Simulation summary

With r²SCAN+D3(BJ), we obtain for an ultrathin sheet of 2H-WSSe (1-layer slab) (remark: doubtful) an E_vac − E_VBM of 5.3 eV.
In experiments on BaTiO3 (tetragonal, P4mm), the band gap is 3.26 eV (298 K). Calculations on hexagonal BaTiO3 with DFT (LDA) yield a theoretical largest spacing between adjacent energy levels near the Fermi level of 1.674 eV and a theoretical energy gap between occupied and unoccupied states of 1.674 eV.
With PET-OMat-S (machine-learned potential), we obtain for Zr2RuFeSe2 [R3m] an E_form of -0.6 eV per atom.
In the lab, YInO3 (P63cm) shows a volume of 13.86 Å³/atom (diffraction). With DFT-PBEsol, we obtain for YInO3 (yttrium indium oxide) [Pm] a volume of 13 A^3/atom.
Experimentally, Fe (Im-3m) has a mean surface energy of 2 J/m². With DFT (LDA), we obtain for the (001) surface of bcc Fe [Im-3m] (4.3 Å film) (remark: doubtful: it includes the strain energy of another functional's geometry) a surface energy γ of 3.3 J/m^2.
With DFT (r2SCAN), we obtain for the (100) surface of HfTi5N6 [C2/m] (12.9 Å film) an E_vac − EF of 2.7 eV.
Calculations on Bi(Sn) in LiNbO3-type MnSnO3 (1 out of 8) with DFT (r2SCAN) yield a cell spin magnetic moment of 0.979 μB and a largest atomic spin magnetic moment of 4.077 μB.
With DFT-PBE, we obtain for ordered GaAs0.2Sb0.8 [I-4m2] a lowest optical-branch frequency at the BZ center (negative for an imaginary mode) of 45.06 cm⁻¹.
Calculations on a neutral Li interstitial in Li2ClBr [P3m1] (36-atom cell, from the pure elements) with MACE-MPA-0 (machine-learned potential) yield a defect formation enthalpy ΔHf of -0.5 eV.
Calculations on Cu2ZnSnS4 [I-4] with r²SCANh yield a theoretical energy gap between occupied and unoccupied states of 0.968 eV.
Measurements on Si3N4 (amorphous) find a band gap of 5.0 eV (stoichiometric). With PBE0@PBE, we obtain for willemite-II Si3N4 [I-43d] a theoretical largest spacing between adjacent energy levels near the Fermi level of 6.173 eV and a theoretical energy gap between occupied and unoccupied states of 6.173 eV.
Calculations on neutral Va(Te) (site 3 of 7) in Bi1 Ge1 Sb3 Te7 [P3m1] (36-atom supercell, referenced to the pure elements) with PET-OMat-S (machine-learned potential) (remark: doubtful: it includes the strain energy of another functional's geometry) yield a defect formation enthalpy ΔHf of 1.1 eV.
With DFT (r2SCAN), we obtain for neutral Va(O) (site 1 of 2) in ordered Mg0.5Zn0.5O [Cmmm] (32-atom supercell, referenced to the pure elements) a defect formation enthalpy ΔHf of 5.2 eV.
With DFT (LDA), we obtain for the (10-10) face of VTaC2 (vanadium tantalum carbide) [R-3m] (5.3 Å thick film) (remark: doubtful: it includes the strain energy of another functional's geometry) a surface energy γ of 4.0 J/m^2.
With DFT-PBEsol, we obtain for neutral Va(C) in wurtzite SnC (36-atom host supercell, Sn-rich regime) a defect formation enthalpy ΔHf of 2.2 eV.
In the lab, NiFe (tetrataenite, P4/mmm) shows a density of 8.275 g/cm³ (calculated from cell). Calculations on intermetallic NiFe [C2] with DFT-PBEsol yield a unit-cell parameter a of 4.301 angstrom, a lattice constant b of 7.499 angstrom, a lattice parameter c of 4.296 angstrom, a ρ of 8.787 g/cm³, a mean nearest-neighbor separation of 2.453 angstrom and an angle between the a and c axes of the conventional cell of 110.4 deg.
Calculations on an ultrathin sheet of α-MgCl2 [R-3m] (number of layers: 2) with PET-OMAD-S+D3(BJ) (machine-learned potential) yield a cleavage energy Ecl of 0.3 J/m^2.
Calculations on the (100) face of TiNiSi2 (titanium nickel silicide) [Pmmn] (7.7 Å thick film) with DFT-PBEsol yield an average DOS within approximately ±0.2 eV of the Fermi level of 0.551 states/eV per atom.
With BLYP, we obtain for a (001) surface slab of intermetallic FeCoNi (thickness ≈ 12 Å, indices referred to the ordered cell, Mo substituted for the outermost Fe) an E_vac − EF of 4.3 eV.
Calculations on neutral Va(I) in a sheet of Ba1 Br1 I1 (36-atom supercell) with PBE+D3(BJ) (remark: doubtful) yield an E_vac − E_VBM of 3.7 eV.
With DFT-PBE, we obtain for L12 TiAl3 an average DOS within approximately ±0.4 eV of the Fermi level of 0.546 states/eV per atom, a Drude ħω_p (rms average over x, y and z) of 5.894 eV and a directionally averaged resistivity–mean free path product of 9.311 10⁻¹⁶ Ω m².
Calculations on the (010) face of As2 Ga3 Sb1 [Imm2] (18.8 Å thick film) with HSE06+D3(BJ) yield an E_vac − E_VBM of 4.9 eV.
With DFT-PBE, we obtain for the (010) face of intermetallic BaSrBi [Imm2] (10.6 Å thick film) (remark: doubtful) an E_vac − EF of 2.3 eV.
With DFT (r2SCAN), we obtain for Si(Al) (site 2 of 2) in ordered Ga0.25Al0.75As [P-3m1] (1 out of 12) (remark: doubtful: it includes the strain energy of another functional's geometry) a substitution energy of 1.2 eV.